Computed values

Task: estimate the vdW-DF3-opt1 result for BaCuGaSi₂ (space group I4̄m2, #119).
Answer: density of states within about 0.2 eV of the Fermi level 0.222 states/eV per atom

Q: What does r2SCAN give for CuGa3P2Te2 (space group P-4m2) (on the lattice of CuGa3P2Se2)?
A: The calculated band gap is 0.4 eV.

Task: estimate the LDA result for W₂SnSe₃S₂Te (space group Cm, #8) (remark: doubtful: it includes the strain energy of another functional's geometry).
Answer: formation energy -0.4 eV per atom

Task: estimate the HISS result for Ca₂Au (space group Cmce, #64) (-0.5% strain applied along the [100] axis) (remark: without LO-TO splitting).
Answer: highest zone-center phonon 175 cm⁻¹

Task: estimate the r2SCAN result for BaSnTe (space group P6̄m2, #187).
Answer: resistivity times mean free path, ρλ (in the basal plane) 21.55 10⁻¹⁶ Ω m² and resistivity times mean free path, ρλ (along c) 17.65 10⁻¹⁶ Ω m²

Task: estimate the PBEsol result for MgCd₃Se₂Te₂ (space group Amm2, #38).
Answer: elastic Debye temperature 175.3 K

Task: estimate the optPBE-vdW result for KMg₄PAs₂ (space group P4/mmm, #123).
Answer: bulk modulus 30 GPa

Task: estimate the PET-OMat-S (machine-learned potential) result for Ti₂MoPd (space group Fm3̄m, #225).
Answer: volume 16 Å³ per atom

Q: What does r2SCAN give for K₂RbBiF₆ (space group R3, #146)?
A: The calculated band gap is 5.3 eV.

Task: estimate the PBEsol result for 27R-SiC (space group R3m, #160) (-1.6% biaxial strain parallel to (0001)) (remark: without LO-TO splitting).
Answer: highest zone-center phonon 958 cm⁻¹
Experimentally, unstrained SiC (3C (zinc blende), F-43m) has a highest zone-centre phonon of 797.5 cm⁻¹ (292 K, FTIR reflectance).

Q: What does PBEsol give for WO3 (space group Pm-3m) (remark: without LO-TO splitting)?
A: The highest zone-center phonon is 583 cm⁻¹.

Task: estimate the r2SCAN result for ZnCrO₄ (space group P2/c, #13).
Answer: lowest optical phonon at the zone centre (negative if imaginary) -100.9 cm⁻¹

Q: What does HSE06 give for Cd₂SnGeAs₄ (space group I4̄2m, #121)?
A: The density of states within about 0.4 eV of the Fermi level is 0.057 states/eV per atom.

Task: estimate the LAK result for MgGeAs2 (space group I-42d).
Answer: calculated smallest direct gap 1.549 eV

Task: estimate the PBEsol result for MoGeSi (space group F222, #22) (lattice fixed to that of TiGeSi).
Answer: density of states within about 0.2 eV of the Fermi level 0.171 states/eV per atom

Task: estimate the HSE12 result for WFe₃Si₂ (space group P4/mmm, #123).
Answer: volume 11 Å³ per atom